| Formula | Symmetry | Case | Functional | Result | measured |
|---|---|---|---|---|---|
| Ra4SnAs4 | P4_2/nmc | - | r²SCAN+rVV10 | shear modulus 17 GPa; Young's modulus 44 GPa | - |
| SnS2 | P-3c1 | - | r²SCAN+rVV10 | energy of formation -0.5 eV/atom | SnS2 (P-3m1): formation enthalpy = -167.4 kJ/mol (298 K) |
| MnTiN2 | R-3m | - | r2SCAN meta-GGA | density 5.71 g/cm³; energy above competing phases 35 meV/atom; cohesive energy 5.61 eV/atom; states at Fermi level 0.41 per eV per atom | - |
| SrCuSbS3 | Pmn2_1 | - | r²SCAN+rVV10 | energy of formation -1.1 eV/atom | - |
| Sb2Si2O7(001) | C2/m | - | r2SCAN meta-GGA | ionization energy 4.7 eV | - |
| GaAlF6 | Fm-3m | - | r2SCAN meta-GGA | bulk modulus 132 GPa | - |
| U4Ru7Ge6 | Im-3m | - | r2SCAN meta-GGA | volume 17 Å³/atom | - |
| Ti2Al5Ge(112) | P-4m2 | slab: large | the study of adsorption in BEEF-vdW (on RPBE's structures) | spread of the adsorption energy of H over BEEF-vdW's ensemble 0.07 eV; spread of the adsorption energy of N over BEEF-vdW's ensemble 0.39 eV; spread of the adsorption energy of H less that of N over BEEF-vdW's ensemble 0.34 eV | - |
| ZnMnTeO6(0001) | P312 | on: cation | r²SCAN+U | adsorption energy of H2O on a metal or metalloid ion -1.08 eV; adsorption energy of NH3 on a metal or metalloid ion -1.50 eV; adsorption energy of H2O on a metal or metalloid ion less that of NH3 0.42 eV | - |
| AlB2-type magnesium diboride(10-11) | - | - | r2SCAN meta-GGA | work function 3.6 eV | - |
| NaNbN2 | I-42d | - | r2SCAN meta-GGA | net moment 0.0 μB/atom | - |
| CoAlHfTe3 | P-3m1 | - | r²SCAN+rVV10 | energy of formation -0.6 eV/atom | - |
| Gd4Cr4SiO20 | I41/amd | interstitial Cu | r2SCAN meta-GGA | volume that one added Cu atom takes up -1.8 Å³; change of the cell's net moment with one Cu atom added 1 μB | - |
| CoNiBeSi | P4/nmm | - | r2SCAN meta-GGA | lead of parallel spins over the best other order 28 meV per magnetic atom | - |
| manganese ditelluride | P-3m1 | - | r²SCAN+U | largest atomic moment 4.08 μB; magnetisation 0.44 T; size of the spin polarisation at Fermi level 62 %; lead of parallel spins over the best other order 59 meV per magnetic atom | MnTe2 (cubic, Pa-3): ordered moment = 5 μB (for Mn, 4.2 K) |
| KAs | P2_12_12_1 | - | r²SCAN+rVV10 | net moment 0.0 μB/atom | - |
| Gd10Lu3Sc3O24 | P-1 | - | an estimate of Ce³⁺'s light (r²SCAN+U ΔSCF and a learned potential's force constants) | estimated Stokes shift of Ce³⁺ 0.26 eV; estimated width of each of Ce³⁺'s two emission bands at 300 K 219 meV | - |
| VO2F·H2O | P2_1 | - | r²SCAN+rVV10 | energy of formation -2.0 eV/atom | - |
| Mn5Al2B2 | Cmce | - | r2SCAN meta-GGA | energy of formation -0.2 eV/atom | - |
| Nb3Sb4Te3 | Im-3m | point defect H_i | r2SCAN meta-GGA | binding energy of one added H atom -0.22 eV; volume that one added H atom takes up 4.1 Å³; change of the cell's net moment with one H atom added 0.00 μB | - |
| GaAl4N5 | P63mc | - | r²SCAN+rVV10 | net moment 0.0 μB/atom | - |
| NiPd3 | P4/mmm | - | r2SCAN meta-GGA | largest atomic moment 1.12 μB; magnetisation 0.40 T; size of the spin polarisation at Fermi level 61 %; lead of parallel spins over the best other order 29 meV per magnetic atom | - |
| NbO2 | P21/c | - | HSE06 with spin-orbit coupling | excess of the least direct gap over the band gap by HSE06 with spin-orbit coupling 0.40 eV; narrowing of HSE06's band gap by spin-orbit coupling 0.02 eV | - |
| La17ScZn17GeSi18 | Pm | - | r2SCAN meta-GGA | bulk modulus 82 GPa | - |